Computed values

inverse perovskite SnCa3O, O-site P, site fraction 1/7 by DFT-PBE -> substitution energy 4.9 eV
TiSi2O6 [#5], Ti-site Ag, site fraction 1/4 by HSE06+D3(BJ)-ATM -> calculated widest DOS gap near the Fermi level E_F 3.028 eV, calculated E_LUMO − E_HOMO 0.799 eV, total spin magnetic moment of the cell 1 μ_B, maximum atom-resolved spin moment 0.288 μ_B
ZnMg2Cd3S4Se2 [#156] by DFT-PBE -> CBM effective mass 0.15 m_0
PtSnSe4 [#164], Se-site I (next to 3 Sn), site fraction 1/16 by PBE+D3(BJ) -> substitution energy 0.1 eV
VTa2 [#69], (001) surface plane, 19.9 Å thick film by DFT-PBEsol -> N(E) within ~0.2 eV of E_F 1.372 states/eV per atom
Ca3SSe2 [#187], (11-20) surface plane, 4.1 Å thick film by revPBE+D3(BJ) -> VBM depth below vacuum 5.3 eV
NiCoCaP2 [#119], (100) surface plane, 3.8 Å thick film by DFT-PBEsol -> surface energy σ 1.4 J/m²
wurtzite CdTe [P63mc], neutral Cd-on-Te antisite, 36-atom cell by hybrid DFT (HSE06) (remark: doubtful) -> calculated widest DOS gap near the Fermi level E_F 0.977 eV, total spin magnetic moment of the cell 2 μ_B, maximum atom-resolved spin moment 0.172 μ_B [observed: CdTe (P63mc): band gap 1.47 eV (film, UV-Vis absorption)]
Ni3Pd3Rb4S8 [#5], Ni-site Cr (site 3 of 3), site fraction 1/6 by DFT-PBEsol (remark: doubtful: it includes the strain energy of another functional's geometry) -> substitution energy 0.0 eV
Pd2LiSb [#225] by DFT-PBE -> N(E) within ~0.2 eV of E_F 0.419 states/eV per atom, average Fermi velocity 7.773 10⁵ m/s
Ge2N2O [#36], (010) surface plane, 8.8 Å thick film by DFT-PBEsol (remark: doubtful: it includes the strain energy of another functional's geometry) -> surface energy σ 1.6 J/m²
TiVO4 [Cmmm], neutral O vacancy (next to 2 Ti and 1 V), 24-atom cell by DFT-PBEsol (remark: doubtful: the average over energy may be far from the value at the Fermi level itself, and can even change the other way) -> N(E) within ~0.4 eV of E_F 0.482 states/eV per atom, spin polarization near E_F 79.79 %
BN [P-6m2], sheet, 1 layer by rev-vdW-DF2 -> cleaving energy 0.4 J/m²
Al2SeS, nanosheet by DFT-PBE -> a-axis lattice constant 3.678 angstrom, lattice parameter b 6.370 angstrom, ⟨d_NN⟩ 2.401 angstrom, distance between the outermost atomic planes 4.830 angstrom, mean bond length at the Al site for 4-fold coordination 2.449 angstrom
HgCdCs2F6 [#225] by PET-MAD-S 1.6 (machine-learned potential) -> G_Hill 20.37 GPa, Hill-averaged Young's modulus 54.80 GPa, maximum phonon frequency at Γ (simulation cell) 460.0 cm-1, alloy formation enthalpy from the Pm-3m parent compounds CsHgF3 and CsCdF3 -0.619 meV per atom
SnO2 [P3121], (0001) surface, 10.4 Å film by DFT (LDA) -> VBM depth below vacuum 7.6 eV [observed: SnO2 (P42/mnm): ionisation energy 8.6 eV]
MoW2NbS8 [#156], neutral Mo on the W site (site 1 of 2), 36-site supercell by TPSS (remark: doubtful) -> N(E) within ~0.4 eV of E_F 0.187 states/eV per atom
Al5Ni4Pt [#123] by DFT-PBEsol -> E_form -0.7 eV per atom
Ta3N5, (001) film, about 10 Å thick, with V for the outermost Ta by DFT-PBE -> VBM depth below vacuum 5.5 eV
InTe [#160], nanosheet, 2 monolayers by vdW-DF -> VBM depth below vacuum 5.2 eV
AlSc2Mg [#225], (110) surface plane, 9.7 Å thick film by DFT-PBE -> calculated band gap E_g 0.0 eV
Cd5PbSeS4Te [#8] by DFT-PBE -> CBM effective mass 0.27 m_0
GaSb, (110) surface plane, 8.6 Å thick film by DFT (r2SCAN) -> electron affinity χ 4.0 eV [observed: electron affinity 4.06 eV (single crystal, (110) face, photoelectric threshold minus gap)]
Al3GaB2N6 [#8] by DFT-PBE -> mean bond length at the Al site for 4-fold coordination 1.885 angstrom
Ru4Mo [#187], Ru-site Co (site 3 of 5), doped with 4.17% cobalt by DFT-PBEsol -> a-axis lattice constant 2.704 angstrom, c 21.51 angstrom, average distance from the impurity site to the 12 nearest atoms 2.648 angstrom, change in cell volume per atom -0.715 %
WHfO4 [#65], (010) surface plane, 6.9 Å thick film by DFT-PBEsol -> calculated band gap E_g 0.0 eV
SnSi5 [P2/m], In substituting for Sn, 1 in 4 by RPBE (remark: doubtful: it includes the strain energy of another functional's geometry) -> substitution energy 0.5 eV
W3Ge2Si4 [#42], neutral Si vacancy (next to 4 Ge, 1 Si and 5 W), 27-atom supercell, elemental reference states by DFT (LDA) (remark: doubtful: it includes the strain energy of another functional's geometry) -> defect formation energy 2.3 eV
Al2PdAg [#225], neutral Al vacancy, 32-atom supercell, elemental reference states by DFT (r2SCAN) (remark: doubtful) -> defect formation energy 0.6 eV
Au, (001) surface plane, 10.2 Å thick film by RPBE -> electron work function 4.8 eV [observed: work function 5.47 eV (fcc, single crystal, (001) face)]
Pb2SnSe2Te [I4/mmm] by DFT (LDA) -> G_Hill 29.83 GPa, Hill-averaged Young's modulus 75.90 GPa, C11 94.99 GPa, C12 60.56 GPa, C13 9.99 GPa, C33 148.2 GPa
Cd4SeS3 [#215] by PET-OMAD-S+D3(BJ) (machine-learned potential) -> V/N 25 Å^3/atom